ZrCl3 (P6_3/mcm)
functional: RPBE
a-axis lattice constant: 7.725 Å
unit-cell parameter c: 6.130 Å
measured: a = 6.384, c = 6.134 Å (powder, Guinier X-ray diffraction)

CaGeO3 (P-1), point defect Sb_Ge, Wyckoff position 2i (0.15, 0.91, 0.22), at the chemical potential limit that most favours the defect
functional: r2SCAN with HSE06 band edges
remark: further charges may be stable
defect formation energy E^f for a mid-gap Fermi level: 1.21 eV

Zn4P6N12S (I-43m), evaluated at temperature T = 300 K
functional: r²SCAN
four-phonon share of heat-carrying phonon scattering in per cent: 4
percentage contribution of tunneling to thermal conductivity: 1

Bi4SnS7 (P-3m1), holes
functional: r2SCAN + spin-orbit coupling
remark: The undoped crystal's own electrons and holes change the coefficient by 10 μV/K or more up to 10¹⁸ per cm³ at 300 K, up to 10²⁰ at 600 K and up to 10²⁰ at 900 K, and the second set's often at heavier doping and lower temperature too. Those values, of which some even have their sign reversed, hang on the gap, and on giving electrons and holes the same relaxation time. r2SCAN usually makes a gap too narrow. HSE06 gives these bands a gap of 0.50 eV
peak τ-scaled power factor σS²/τ at 300 K: 21 ×10¹⁰ W/(m K² s)
peak τ-scaled power factor σS²/τ at 600 K: 23 ×10¹⁰ W/(m K² s)
peak τ-scaled power factor σS²/τ at 900 K: 18 ×10¹⁰ W/(m K² s)

hexagonal close-packed Tm
functional: B3LYP
remark: 4f moments left out
magnetic moment per atom: 0.59 Bohr magnetons per atom
measured: saturation moment per atom 7.14 μB

SbAsTeSe2 (R3m), n-type conduction
functional: r2SCAN + spin-orbit coupling
remark: The undoped crystal's own electrons and holes change the coefficient by 10 μV/K or more up to 10¹⁹ per cm³ at 600 K and up to 10¹⁹ at 900 K, and the second set's often at heavier doping and lower temperature too. Those values hang on the gap, and on giving electrons and holes the same relaxation time. r2SCAN usually makes a gap too narrow. HSE06 gives these bands a gap of 0.32 eV
maximum power factor per unit relaxation time (PF/τ) for Seebeck magnitudes ≥ 100 μV/K at 600 K: 43 ×10¹⁰ W/(m K² s)

Zn3BeO4 (Pmn2_1), point defect N_O, 4b position, fractional coordinates 0.22, 0.68, 0.6
functional: HSE
(0/-1) level relative to the valence band maximum: 1.66 eV
(0/-1) level's depth below the conduction band minimum: 1.82 eV

Ca5BiP2 (I4/mcm)
functional: r2SCAN+rVV10
per-atom electron population of the occupied Bi(6s) states: 1.8
DOS-weighted average of E − E_VBM over occupied Bi 6s states: -10.51 eV
per-atom electron population of the occupied Bi(6p) states: 4.9
DOS-weighted average of E − E_VBM over occupied Bi 6p states: -1.93 eV
per-atom electron population of the occupied P(3p) states: 5.0
DOS-weighted average of E − E_VBM over occupied P 3p states: -2.13 eV

Sr2ZnHfS5 (Cmc2_1)
functional: r2SCAN + spin-orbit coupling
intrinsic a-axis conductivity normalised by the relaxation time τ at 600 K: 2.2e-05 ×10¹⁸ per Ω m s
intrinsic electrical conductivity in the b direction divided by the relaxation time at 600 K: 2.3e-06 ×10¹⁸ per Ω m s
σ_cc/τ at zero doping and T = 600 K: 7.7e-06 ×10¹⁸ per Ω m s

MgFeP4O12 (C2/c), evaluated at temperature T = 600 K
functional: r2SCAN+U
median free path of the heat carriers: 4.5 nm
thermal-conductivity-weighted median phonon lifetime: 1.8 ps

shortite Na2Ca2(CO3)3, evaluated at temperature T = 300 K
functional: r²SCAN
κ_ph ∥ b: 1.9 W/mK

YCrF6 (C2/m)
functional: r2SCAN + spin-orbit coupling
Cr orbital moment for magnetization along [1 0 −0.70]: -0.025 μ_B